DFT results

hybrid DFT (HSE06) gives tetragonal MgIn₂SnN₄ [I4̄2m] (using the MgGa₂SnN₄ cell parameters) a computed lowest direct bandgap of 1.927 eV.
DFT (LDA) gives cubic BaSrWAlO₆ [F4̄3m] a computed band gap Eg of 0.0 eV.
HISS gives SnSbAsO6 [P312] a computed band gap Eg of 3.5 eV.
vdW-DF3-opt1 predicts that InN [F-43m] (-1.5% biaxial strain in the (110) plane) has a strain energy Es of 5.479 meV/atom and an avg. in-plane stress (+ = tension) of -3.558 GPa.
DFT-PBEsol gives tetragonal FrLiHgS₂ [I4̄m2] (+2.25% shear, axes [110] and [001]) (remark: doubtful) a low-frequency dielectric constant of 14.
DFT-PBEsol gives ZnTe (+1.5% shear, axes [110] and [001]) (remark: without LO-TO splitting) a highest-frequency Γ mode without LO–TO splitting of 184 cm^-1. In the lab, unstrained ZnTe (F-43m) shows a highest zone-centre phonon of 176.8 cm⁻¹ (inelastic neutron scattering at room temperature).
DFT (r2SCAN) gives tetragonal Ba₂MgS₂Br₂ [I4/mmm] (biaxially strained by -1% in the (100) plane) a strain energy Es of 1.468 meV/atom and an avg. in-plane stress (+ = tension) of -0.816 GPa.
DFT (r2SCAN) predicts that monoclinic CsK₂TlCl₄ [P2/m] (biaxially strained by +1.6% in the (001) plane) has a maximum distance from Tl to its first-shell neighbors of 3.304 angstrom and a relative change in the (001) interplanar spacing of -1.921 %.
evGW@r2SCAN gives PtO2F2 [P-1] a computed lowest direct bandgap of 3.747 eV.
DFT (LDA) gives rhombohedral PtPbF₆ [R3̄] a computed lowest direct bandgap of 2.255 eV.
LAK gives L12 Mn3Ge [Pm-3m] (+2.4% uniaxial strain along [001]) (remark: doubtful) a mean atomic volume of 16 Å^3/atom.
AM05 predicts that monoclinic Zr₆AlGa₂N₃ [C2/m] (remark: doubtful: it includes the strain energy of another functional's geometry) has an energy relative to the composition-weighted average of Zr₂GaN and Zr₂AlN in their R3̄m forms of 3.451 meV/atom.
PET-MAD-S 1.6 (machine-learned potential) gives trigonal SrLa₃Al₈ [P3m1] a mean atomic volume of 23 Å^3/atom.
hybrid DFT (HSE06) predicts that monoclinic La₂CrMoO₈ [C2] (uniaxially strained by +1% along [001]) has a net magnetic moment μ of 0.2 Bohr magnetons per atom.
DFT-PBEsol gives tetragonal In₂SnSe [I4̄2d] (remark: without LO-TO splitting) a highest-frequency Γ mode without LO–TO splitting of 190 cm^-1.
DFT (LDA) predicts that MgCdZnTe3 [P2] has a mean atomic volume of 28 Å^3/atom.
PET-OMat-S (machine-learned potential) gives rhombohedral Sn₂Ge₃SiN₈ [R3m] (uniaxially strained by -0.75% along [0001]) a lattice thermal conductivity at 300 K, averaged over x, y and z of 12.22 W/(m·K), a lattice contribution to the thermal conductivity normal to the c axis at 300 K of 11.47 W/(m·K), a κph ∥ c at 300 K of 13.74 W/(m·K) and an average κL at 300 K (isotopically pure) of 12.74 W/(m·K).
DFT (r2SCAN) gives ZrNbSe4 [P2/m] (remark: doubtful: it includes the strain energy of another functional's geometry) an E_f of -1.2 eV per atom.
DFT (r2SCAN) predicts that Ta2TiIr [Fm-3m] (remark: without LO-TO splitting) has a highest-frequency Γ mode without LO–TO splitting of 265 cm^-1.
DFT (LDA) predicts that triclinic Cs₂ZrBr₃Cl₃ [P1] has an effective mass of electrons of 1.63 mₑ.
PET-OMat-S (machine-learned potential) predicts that BaIn2Ga2 [I4/mmm] has a bulk modulus B0 of 40 GPa.
vdW-DF-C09 predicts that orthorhombic SrMg₂Au [Cmcm] has a mean atomic volume of 25 Å^3/atom.
hybrid DFT (HSE06) predicts that orthorhombic Mg₂Rh₃In [Cmmm] (uniaxially strained by -0.75% along [100]) has a computed band gap Eg of 0.0 eV.
DFT (r2SCAN) gives BaSiCl4F2 [I4/mmm] a low-frequency dielectric constant of 7.
CHGNet 0.3.0 (machine-learned potential) predicts that orthorhombic CdVAlO₄ [Imma] has a mean atomic volume of 12 Å^3/atom.
DFT (r2SCAN) predicts that In2NP [P3m1] has a crystallographic density Dx of 5.607 g/cm³, a ⟨dNN⟩ of 2.287 angstrom, a cell parameter a of 3.848 angstrom, a unit-cell parameter c of 19.03 angstrom and a mean distance between the phosphorus site and the 4 closest atoms of 2.486 angstrom.
DFT-PBEsol predicts that monoclinic Sr₂CAs₂BrI [Cm] has a computed band gap Eg of 1.0 eV.
M06-SX predicts that RbZnSb [P63/mmc] has a computed band gap Eg of 1.1 eV.
hybrid DFT (HSE06) gives Zn3Te2Se [Immm] a mean atomic volume of 22 Å^3/atom.
DFT-PBEsol gives tetragonal SrBrI [P4/nmm] an E_f of -2.1 eV per atom.
DFT (r2SCAN) predicts that monoclinic SrW₂O₆ [C2/m] (biaxially strained by -0.5% in the (001) plane) has a lowest q = 0 optical phonon frequency ν_opt (minus sign if imaginary) of 109.9 cm^-1.
rVV10 predicts that fluorite-type SrCl₂ [Fm3̄m] (uniaxially strained by -2.4% along [110]) has a lowest q = 0 optical phonon frequency ν_opt (minus sign if imaginary) of 137.4 cm^-1.